With PBEsol+SOC, we obtain for manganese(II) perrhenate [P-3m1, trigonal] (+1.5% equibiaxial strain in (0001)) (remark: not the ground state) a maximum local spin moment of 4.371 μB and a largest orbital moment magnitude on any atom of 0.016 μB.
Calculations on Gd3SbO7 [Cmcm, orthorhombic] with HSE06 yield a maximum local spin moment of 6.844 μB.
With HSE06, we obtain for Mg4Mn3S6Se [R3m, rhombohedral] a maximum local spin moment of 4.530 μB.
Calculations on cesium hexachlorouranate(IV) [P-3m1, trigonal] with HSE06 yield a maximum local spin moment of 2.017 μB.
With HSE06, we obtain for DyCuOSe [P4/nmm, tetragonal] a maximum local spin moment of 4.915 μB.
With HSE06, we obtain for VPtSe4 [C2/m, monoclinic] a maximum local spin moment of 1.779 μB.
Calculations on C8H5NiS5 [P21, monoclinic] (at 6 gigapascals) with AK13 yield a maximum local spin moment of 0.429 μB.
Calculations on C26H12Br4FeO2S12 [C2/c, monoclinic] (-1% equibiaxial strain in (001)) with HSE06+D3(BJ) yield a maximum local spin moment of 3.987 μB.
With HISS, we obtain for MgVF6 [C2/m, monoclinic] (-1% equibiaxial strain in (100)) a maximum local spin moment of 0.833 μB.
With BEEF-vdW, we obtain for Rb2UF6 [P-62m] a maximum local spin moment of 1.976 μB.
With r²SCAN, we obtain for Ag2Cr3NbS8 [R-3m, rhombohedral] (two-up, one-down spin sequence) a maximum local spin moment of 2.794 μB and a ΔE relative to the FM-initialised state of 45.44 meV per Cr atom.
Calculations on CdMnTe2 [Cm, monoclinic] (-2% equibiaxial strain in (001)) with PBEsol yield a maximum local spin moment of 4.083 μB, an E(ε) − E(0) of 5.222 meV atom⁻¹ and a ⟨σ_∥⟩ (tension positive) of -1.308 GPa.
Experiment gives unstrained CoPt3 (Cu3Au type, Pm-3m) an ordered moment of 1.64 μB (for Co, atomically ordered). Calculations on CoPt3 [Pm-3m, cubic] (uniaxial [110] strain of +1.5%, laterally clamped) with BEEF-vdW yield a maximum local spin moment of 2.061 μB and an applied uniaxial stress (σ > 0 for tension) of 4.532 GPa.
When CrSBr (orthorhombic FeOCl-type, Pmmn) is measured, the ordered moment is 3.09 μB (for Cr, 1.8 K, neutron powder diffraction). Calculations on CrSBr [C2/m] with LDA yield a maximum local spin moment of 3.277 μB.
With PBEsol, we obtain for Co2PdCu2 [C2/m] (spins 120° spiral) a maximum local spin moment of 1.395 μB.
With LDA, we obtain for KCdCrBr6 [P312, trigonal] a maximum local spin moment of 2.711 μB, a MAE (positive for easy axis) of 0.000 meV atom⁻¹, a MCA energy density (+ easy axis, − easy plane) of 0.001 MJ/m³ and an orbital magnetic moment of the most magnetic element of 0.020 μB.
With PBEsol+SOC, we obtain for Cr2Ga2SeS5 [Cm] (spins alternating (001) planes) a maximum local spin moment of 2.863 μB and a largest orbital moment magnitude on any atom of 0.023 μB.
With r2SCAN0, we obtain for MnTcF6 [Fm-3m, cubic] (ferromagnetic) a maximum local spin moment of 4.674 μB.
When Fe2TeO6 (P42/mnm) is measured, the ordered moment is 4.19 μB (for Fe, 4.2 K). With r²SCAN, we obtain for trirutile iron tellurate a maximum local spin moment of 4.174 μB.
With BEEF-vdW, we obtain for SrVO3 [P21/m, monoclinic] a maximum local spin moment of 0.978 μB.
Calculations on MgVO3 [Cmcm, orthorhombic] with mTASK yield a maximum local spin moment of 1.159 μB.
Calculations on SrRuCoO6 [P312, trigonal] with r²SCAN yield a maximum local spin moment of 1.088 μB.
With HSEsol, we obtain for Ag2CoSnS4 [I-4, tetragonal] (-0.5% equibiaxial strain in (001)) a maximum local spin moment of 2.504 μB.
Calculations on Cd2CrAl3O8 [R-3m, rhombohedral] (shear strain of +3.38% between the [11-20] and [0001] directions) with HSE06 yield a maximum local spin moment of 2.904 μB, an E(ε) − E(0) of 2.459 meV atom⁻¹ and a shear stress of 2.171 GPa.